SrBaOSe [P4/mmm] was studied in DFT (PBEsol), where its volume equals 26.6 Å3/atom. Hg3Mg3Se5S [Cm] was studied in DFT (PBE), where its volume equals 28.1 Å3/atom. Within PET-MAD-S 1.6 (machine-learned potential), SiC [R-3m] is found to have a volume of 10.8 Å3/atom. In the lab, SiC (R3m) shows a volume of 10.36 Å³/atom (diffraction). Within PET-OMAD-S (machine-learned potential), Na6SiWO8 [P2] ((100) plane strained biaxially by -1%) is found to have a volume of 11.6 Å3/atom. Os2LiNa2O6 [R-3] was studied in DFT (PBE), where its volume equals 11.2 Å3/atom. stannite ZnCu2GeSe4 [I-42m] ((001) plane strained biaxially by -1.5%) was studied in PBE+D3(BJ), where its volume equals 21.7 Å3/atom. As measured, unstrained ZnCu2GeSe4 (I-42m) has a volume of 21.73 Å³/atom (diffraction). Within DFT (PBEsol), VMoN2 [P-3m1] is found to have a volume of 9.1 Å3/atom. Within CHGNet 0.3.0 (machine-learned potential), Mg2CdZnO4 [C2/m] is found to have a volume of 10.9 Å3/atom. Within DFT (PBE), AuCuMn2Sb2 [Cm] (-0.5% uniaxial strain along [001]) is found to have a volume of 20.5 Å3/atom. wurtzite CdTe [P63mc] was studied in r2SCAN meta-GGA, where its volume equals 35.3 Å3/atom. Experiment gives CdTe (F-43m) a volume of 34.01 Å³/atom (diffraction). Ni2LiNaO4 [P2/m] was studied in DFT (PBE), where its volume equals 9.4 Å3/atom. FeGe2 [Fmmm] (-1% biaxial strain in the (110) plane) was studied in DFT (PBEsol), where its volume equals 13.6 Å3/atom. Within PBE+D3(BJ), Ca3AsBiO7 [I4mm] is found to have a volume of 14.5 Å3/atom. SiGe [Pmma] was studied in PET-OMat-S (machine-learned potential), where its volume equals 21.9 Å3/atom. TiGe [F-43m] was studied in RPBE, where its volume equals 25.7 Å3/atom. Within GFN1-xTB (tight binding), In2PAs [Pm] is found to have a volume of 27.2 Å3/atom. Within DFT (PBE), GaAgCoSb [Pmn21] is found to have a volume of 17.6 Å3/atom. K5NaSe3 [P-62m] (at 1.5 GPa) was studied in PET-MAD-S 1.6 (machine-learned potential), where its volume equals 32.3 Å3/atom. Within PET-OMAD-S+D3(BJ) (machine-learned potential), Ga4In2P5As [Cm] is found to have a volume of 21.6 Å3/atom. Within rVV10, InNiCo2 [I4/mmm] ((001) plane strained biaxially by +1.2%) is found to have a volume of 13.5 Å3/atom. Sn2GePb5 [P3m1] was studied in SevenNet-l3i5 (machine-learned potential) (remark: doubtful: it relaxed to a cell whose proportions differ from the given one's by over 8%), where its volume equals 39.9 Å3/atom. Within DFT (PBEsol), NaCr2O4 [Imma] (remark: not the ground state) is found to have a volume of 10.7 Å3/atom. Within DFT-LDA, Al2CoRu [P4/mmm] ((001) plane strained biaxially by -2.4%) is found to have a volume of 11.7 Å3/atom. Within rigid-ion Morse (force field), BaSrTi2O6 [Fm-3m] (+1.5% biaxial strain in the (001) plane) is found to have a volume of 12.6 Å3/atom. InLiTe2 [P3m1] was studied in PBE+D3(BJ), where its volume equals 31.6 Å3/atom. Within MACE-MPA-0 (machine-learned potential), Au3Ag2Sn [C2/m] (-1.2% biaxial strain in the (001) plane) is found to have a volume of 19.0 Å3/atom. InCuO2 [P4mm] was studied in r2SCAN meta-GGA, where its volume equals 12.4 Å3/atom. In experiments on InCuO2 (R-3m), the volume is 13.60 Å³/atom (diffraction). kesterite Cu2ZnSnSe4 [I-4] was studied in PET-OMAD-S (machine-learned potential), where its volume equals 22.6 Å3/atom. When Cu2ZnSnSe4 (I-42m) is measured, the volume is 22.93 Å³/atom (diffraction). PbCaO2 [Pmma] was studied in DFT (PBE), where its volume equals 16.8 Å3/atom. Within PET-OMat-S (machine-learned potential), CuAu-ordered Ga2AsSb [P-4m2] (+2% biaxial strain in the (001) plane) is found to have a volume of 27.4 Å3/atom. AlB3N4 [Pmm2] was studied in PBE+D3(BJ), where its volume equals 9.9 Å3/atom. Within PET-MAD-S 1.6 (machine-learned potential), Al2Ga2B3As7 [I-4m2] (uniaxially strained by -1.2% along [100]) is found to have a volume of 18.5 Å3/atom.